With HSE06@PBE, we obtain for a (010)-oriented surface of ferroelectric orthorhombic hafnium oxide (15.2 Å thick) an electron affinity of 2.96 eV. In experiments on HfO2 (phase not stated), the electron affinity is 2.7 eV.

Calculations on the (001) surface of rock-salt ScN (space group Fm-3m) (6.8 Å film) with GGA-PBE yield an electron affinity of 3.33 eV.

Calculations on a 2D form of MoO₂Br₂ (molybdenum dibromide dioxide) with GGA-PBEsol yield an electron affinity of 5.48 eV.

Calculations on a sheet of α-GeSe (space group Pnma) (4 layers) with DFT-LDA yield an electron affinity of 3.94 eV. Experiment gives GeSe (Pnma) an electron affinity of 4.27 eV (ionisation energy less the band gap).

With GGA-PBE, we obtain for a 2D form of BiSbTe₃ an electron affinity of 4.42 eV.

Calculations on a (110)-oriented surface of chalcopyrite copper gallium diselenide (10.1 Å thick) with HSEsol yield an electron affinity of 4.11 eV. As measured, CuGaSe2 (I-42d) has an electron affinity of 4 eV.

Calculations on a (010)-oriented surface of Ga₃AlPAs₃ (space group Cm, #8) (7.9 Å thick) with r2SCAN meta-GGA yield an electron affinity of 4.02 eV.

Calculations on a (112̄0)-oriented surface of Cd₂SeTe (space group P3m1, #156) (4.5 Å thick) with HSEsol yield an electron affinity of 3.38 eV.

With GGA-PBE, we obtain for a (010)-oriented surface of Cd₃Zn₂S₅ (space group Cm, #8) (8.1 Å thick) an electron affinity of 4.16 eV.

With GGA-PBE, we obtain for a (112̄0)-oriented surface of AgGaO₂ (silver gallium oxide) (space group P3m1, #156) (8.0 Å thick) (remark: doubtful: the cells may differ in a second way, such as a distortion that only some of them made, so their differences needn't come from the stated change) an electron affinity of 5.32 eV.

Calculations on the (10-10) surface of CsCaBr3 (space group P63/mmc) (20.0 Å film) with r2SCAN+D3(BJ) yield an electron affinity of 1.49 eV.

Calculations on a 2D form of HgGeBr₆ with PBE+D3 yield an electron affinity of 5.26 eV.

Calculations on a 2D form of Sn₄TeS₃Se₄ (space group P3m1, #156) (2 monolayers) with revPBE+D3(BJ) (remark: doubtful) yield an electron affinity of 5.18 eV.

With PBE+D3(BJ), we obtain for the (11-20) surface of LiInTe2 (space group P3m1) (6.9 Å film) an electron affinity of 4.12 eV.

Calculations on a 2D form of Al₄Ga₂Se₃S₃ with HSEsol yield an electron affinity of 3.77 eV.

With PBE0@PBE, we obtain for a 2D form of PbSnO₂ (space group Imma, #74) (2 monolayers) an electron affinity of 2.36 eV.